First-principles data

PBEsol run on Si3C2 in Cm finished: calculated band-gap energy = 0.00 eV
PBEsol run on Sr3ZrTiRuO9 in P3m1, -2.4% uniaxial strain along [0001] finished: strain averaged over the two transverse directions = 0.744 %
LDA run on ordered AlP₀.₆As₀.₄ in No. 119 finished: calculated smallest direct gap = 1.470 eV
PBE run on InAlN2 in R-3m (remark: doubtful: it includes the strain energy of another functional's geometry) finished: formation energy from the elements = -0.32 eV atom⁻¹
PET-MAD-S 1.6 (machine-learned potential) run on sulvanite-type copper tantalum sulfide in No. 215 finished: formation energy from the elements = -0.75 eV atom⁻¹
GFN1-xTB (tight binding) run on wurtzite gallium(III) arsenide, uniaxial strain ∥ [11-20]: -2.25% finished: average volume per atom = 23.8 Å3/atom [measured: unstrained GaAs (F-43m): volume 22.59 Å³/atom (diffraction)]
PBEsol run on wurtzite indium(III) phosphide in No. 186 finished: calculated band-gap energy = 0.65 eV [measured: InP (P63mc): band gap 1.42 eV (nanostructure, 300 K, photoluminescence)]
optB88-vdW run on SnSi₂C₃ in No. 8, same cell size and shape as GeSi₂C₃ finished: mean density of states in a window of roughly ±0.4 eV centred on E_F = 0.277 states/eV per atom
PET-OMat-S (machine-learned potential) run on Ba₂Pd₄PBi₃ in No. 99 finished: minimum optical phonon frequency ω_min at the Γ point (imaginary modes negative) = 33.82 cm^-1
r2SCAN run on Ti4CN3 in Pm-3m (remark: without LO-TO splitting) finished: highest phonon wavenumber at q = 0 (without LO–TO splitting) = 618 cm^-1
PBE+D3(BJ) run on In₂Ga₃As₃Bi₂ in No. 160, same cell size and shape as In₂Ga₃As₃Sb₂ finished: mean density of states in a window of roughly ±0.2 eV centred on E_F = 0.140 states/eV per atom
SevenNet-0 (machine-learned potential) run on Cr₂MoN₃ in No. 164 finished: average volume per atom = 9.1 Å3/atom
MACE-MPA-0 (machine-learned potential) run on NbMoCo₂Si₂ in No. 31 finished: incompressibility = 245 GPa
SevenNet-l3i5 (machine-learned potential) run on InGaAl2Sb4 in R3m finished: average volume per atom = 31.6 Å3/atom
PBE run on FeB-type titanium monosilicide in No. 62, under biaxial strain of +2.4% in the (100) plane finished: unit-cell parameter a = 6.409 Å, lattice constant b = 3.738 Å, unit-cell edge length c = 5.131 Å, calculated density = 4.104 g/cm^3, average nearest-neighbor distance ⟨d_NN⟩ = 2.526 Å, min. Si–1NN distance = 2.449 Å [measured: TiSi (Pnma): a = 6.55, b = 3.64, c = 4.99 Å (published cell of synthetic TiSi, on the paper's own axes); unstrained TiSi (FeB type, Pnma): density 4.34 g/cm³]
PBE run on KSn₄P₃O₁₂ in No. 161, under biaxial strain of +2.4% in the (0001) plane finished: unit-cell parameter a = 10.34 Å [measured: unstrained KSn4P3O12 (R3c): a = 9.712, c = 24.363 Å (X-ray diffraction)]
PBE+D4 run on beta-MgCl2 in P-3m1 finished: ε_s = 5.4
PBE+U run on NaCuV₂O₆ in No. 15 finished: magnetization M = 0.00 μB per atom
BLYP run on TeSe in Cmcm (remark: doubtful: it includes the strain energy of another functional's geometry) finished: E − E(P4/mmm ordering) = -11.60 meV atom⁻¹
PBEsol+U run on LaTiBiO6 in P312 finished: calculated smallest direct gap = 1.780 eV
PBE+U run on EuCu4P12 in Im-3 finished: max. atomic spin moment m_s = 6.730 μB
PET-OMAD-S (machine-learned potential) run on ordered In₀.₅Ga₀.₂₅Al₀.₂₅Sb in No. 25 finished: minimum optical phonon frequency ω_min at the Γ point (imaginary modes negative) = 42.48 cm^-1
PW91 run on Pb₃ZrPtS₇ in No. 107 (remark: doubtful) finished: mean density of states in a window of roughly ±0.4 eV centred on E_F = 0.239 states/eV per atom
PBEsol run on Li₂IrReO₆ in No. 146, under biaxial strain of -1% in the (0001) plane finished: unit-cell parameter a = 5.012 Å, unit-cell edge length c = 13.47 Å, calculated density = 8.304 g/cm^3, average nearest-neighbor distance ⟨d_NN⟩ = 1.916 Å, min. Li–1NN distance = 1.923 Å, largest Li–ligand distance in the first coordination shell = 1.931 Å
LDA run on Mg₂PbP₂ in No. 115 finished: minimum optical phonon frequency ω_min at the Γ point (imaginary modes negative) = 74.78 cm^-1
PBEsol run on wurtzite CdTe in P63mc finished: calculated smallest direct gap = 0.659 eV [measured: CdTe (P63mc): band gap 1.47 eV (film, UV-Vis absorption)]
SevenNet-0 (machine-learned potential) run on ordered Ga₀.₇₅Al₀.₂₅P in No. 8, under biaxial strain of -1% in the (010) plane finished: average volume per atom = 20.7 Å3/atom
PBEsol run on HgZn₅Se₆ in No. 6, under biaxial strain of -1% in the (001) plane finished: m_h* (harmonic average over directions) = 0.180 m₀, total energy per atom referenced to zero strain = 1.919 meV atom⁻¹, average in-plane normal stress (+ tensile, − compressive) = -1.216 GPa
SevenNet-0 (machine-learned potential) run on Na₂Hf₃Cl₈ in No. 166 finished: formation energy from the elements = -1.51 eV atom⁻¹
PBE run on CaZn₃O₄ in No. 38 finished: formation energy from the elements = -1.74 eV atom⁻¹
LDA run on RbKS₃ in No. 36 finished: electron effective mass m* = 0.60 m₀
WC run on HfZrCo6B in P4mm finished: mean density of states in a window of roughly ±0.2 eV centred on E_F = 0.768 states/eV per atom, spin polarisation near the Fermi level = -57.76 %, max. atomic spin moment m_s = 0.648 μB